First-principles data

We ran PBE+D3(BJ) on a 2D form of paraguanajuatite (bismuth selenide) (layer count 3) and found that its calculated smallest direct gap is 0.391 eV. Measurements on Bi2Se3 (tetradymite-type, 2 quintuple layers, R-3m) find an optical gap of 0.8 eV (few layers, film, 2 layers, optical absorption).

We ran HSE06@PBE on ordered In0.5Ga0.5N [Pmn21] and found that its calculated smallest direct gap is 1.297 eV. Experimentally, In0.5Ga0.5N (alloy, wurtzite, P63mc) has a band gap of 1.75 eV (film, 295 K, optical absorption).

We ran HSE06@PBE on ordered In0.25Ga0.25Al0.5N(11-20) surface [P3m1] (6.5 Å thick film) and found that its calculated smallest direct gap is 2.512 eV.

When ordered Ge0.5Si0.5O2 [P21/c] is calculated with r²SCAN, the calculated smallest direct gap is 3.767 eV.

When BAs (boron arsenide) [Fmm2] is calculated with rVV10 (remark: doubtful: the gap is so narrow that the bands may be crossed or inverted), the calculated smallest direct gap is 0.655 eV. Experiment gives BAs (zinc blende, F-43m) a smallest direct gap of 4.12 eV (300 K, spectroscopic ellipsometry).

When the (100) surface of Cs5Sr2Sb3 [I4/mmm] (5.9 Å film) is calculated with GGA-PBEsol, the calculated smallest direct gap is 0.512 eV.

We ran HSE06@PBE on the (110) surface of zinc-blende GaP [F-43m] (3.8 Å film) and found that its calculated smallest direct gap is 2.834 eV. Measurements on bulk GaP (sphalerite, F-43m) find a smallest direct gap of 2.9 eV.

We ran r²SCAN+rVV10 on a 2D form of BN (boron nitride) [P-6m2] (layer count 2) and found that its calculated smallest direct gap is 5.205 eV. When BN (hexagonal (layered), P63/mmc) is measured, the smallest direct gap is 6.42 eV (film, 300 K, photocurrent excitation spectroscopy).

We ran PBE+D3(BJ) on wurtzite magnesium selenide(11-20) surface (8.4 Å thick film) and found that its calculated smallest direct gap is 2.918 eV. As measured, bulk MgSe (zinc blende, F-43m) has a band gap of 4.05 eV (300 K).

When rock-salt silver chloride(001) surface (21.8 Å thick film) is calculated with LDA, the calculated smallest direct gap is 2.095 eV. In experiments on bulk AgCl (Fm-3m), the smallest direct gap is 5.15 eV.

When the (11-20) surface of SnSi3C4 [P3m1] (8.1 Å film) is calculated with GGA-PBE, the calculated smallest direct gap is 0.330 eV.

We ran GGA-PBE on CdHgS2 [P3m1] and found that its calculated smallest direct gap is 0.153 eV.

We ran GGA-PBEsol on Ti2N2O [Cmc21] and found that its calculated smallest direct gap is 2.164 eV.

We ran HSE06@PBE on Ag2BaS2(10-11) surface [P-3m1] (13.5 Å thick film) and found that its calculated smallest direct gap is 1.946 eV.

When a sheet of Sn4Se5S3 [Cm] (1 layer) is calculated with HSE06@PBE, the calculated smallest direct gap is 1.586 eV.

We ran r²SCAN+rVV10 on ordered Ga0.25Al0.75As0.25Sb0.75(11-20) surface [R3m] (4.3 Å thick film) and found that its calculated smallest direct gap is 1.774 eV.

We ran GGA-PBEsol on zinc-blende gallium nitride and found that its calculated smallest direct gap is 1.500 eV. Experimentally, it has a band gap of 3.28 eV (zincblende).

When chalcopyrite magnesium silicon nitride(110) surface [I-42d] (8.1 Å thick film) is calculated with rev-vdW-DF2, the calculated smallest direct gap is 2.595 eV. When MgSiN2 (Pna21) is measured, the smallest direct gap is 6.35 eV (film, optical transmittance).

When AlGa2N3(010) surface [Immm] (8.3 Å thick film) is calculated with LDA, the calculated smallest direct gap is 1.679 eV. In the lab, AlGa2N3 (alloy, P63mc) shows a band gap of 4.09 eV (film, photoluminescence peak).

We ran WC on a thin film exposing the (010) face of LaYO3 (lanthanum yttrium oxide) (~8 Å thick, indexed on the ordered crystal's axes, outermost La replaced by Sc) and found that its calculated smallest direct gap is 3.170 eV.

We ran PBE0@PBE on a 2D form of ordered AgBr0.25Cl0.25I0.5 [I4mm] (layer count 1) and found that its calculated smallest direct gap is 3.770 eV.

We ran GGA-PBE on the (001) surface of NaLaO2 [I41/amd] (11.4 Å film) and found that its calculated smallest direct gap is 2.259 eV.

We ran LDA on a (001) film of Na2CuInP2 (about 7 Å thick, with Li for the outermost Na) and found that its calculated smallest direct gap is 0.679 eV.

We ran GGA-PBEsol on clinopyroxene magnesium metagermanate [C2/c] and found that its calculated smallest direct gap is 2.435 eV. Experimentally, MgGeO3 (Pbca) has an optical gap of 5.68 eV (polycrystal, 295 K, diffuse reflectance).

When a thin film exposing the (110) face of InSb (indium antimonide) (roughly 9 angstroms thick) is calculated with HSE06@PBE, the calculated smallest direct gap is 1.325 eV.

When ordered Hg0.5Zn0.5S(11-20) surface [R3m] (7.9 Å thick film) is calculated with HSE06@PBE, the calculated smallest direct gap is 2.342 eV.

When a 2D form of Sb2S3 (antimony trisulfide) [Pnma] (layer count 1) is calculated with r²SCAN, the calculated smallest direct gap is 1.522 eV. When bulk Sb2S3 (Pnma) is measured, the smallest direct gap is 1.72 eV (single crystal, optical absorption).

When ordered Cd0.5Mg0.5S0.5Te0.5(11-20) surface [P3m1] (8.6 Å thick film) is calculated with PBE+D3, the calculated smallest direct gap is 2.133 eV.

We ran PBEsol+D3(BJ) on zinc-blende aluminum phosphide(110) surface [F-43m] (11.6 Å thick film) and found that its calculated smallest direct gap is 1.586 eV. When bulk AlP (cubic, F-43m) is measured, the smallest direct gap is 3.6 eV (4.2 K, at Γ point).

When the (001) surface of HfOS [P213] (8.4 Å film) is calculated with GGA-PBE, the calculated smallest direct gap is 2.338 eV.

We ran LAK on ferroelectric sodium nitrite(010) surface (13.6 Å thick film) and found that its calculated smallest direct gap is 2.414 eV. As measured, bulk NaNO2 (Imm2) has an optical gap of 3.14 eV (single crystal, 298 K, approximate, optical absorption edge).

When the (110) surface of chalcopyrite CuInSe2 [I-42d] (4.1 Å film) is calculated with GGA-PBEsol, the calculated smallest direct gap is 1.276 eV. Experiment gives bulk CuInSe2 (chalcopyrite, I-42d) a band gap of 1.05 eV (direct).